Crystal  Symmetry  Case  Theory  Result  observed
Pd5Co  #65  spin-parallel state  GGA-PBEsol  net moment 0.64 μB/atom  -
W5Ta4Ti  #123  -  GGA-PBEsol  energy of formation -0.06 eV/atom  -
rhombohedral KNbO3  R3m  -  MACE-MPA-0 (machine-learned potential)  volume 13.7 Å³/atom  KNbO3 (P4mm): volume 12.98 Å³/atom (diffraction)
Mg7SnS6Se2  #156  -  HSE  theoretical smallest direct gap 2.065 eV; hole mass (harmonic mean over directions) 3.563 m_e  -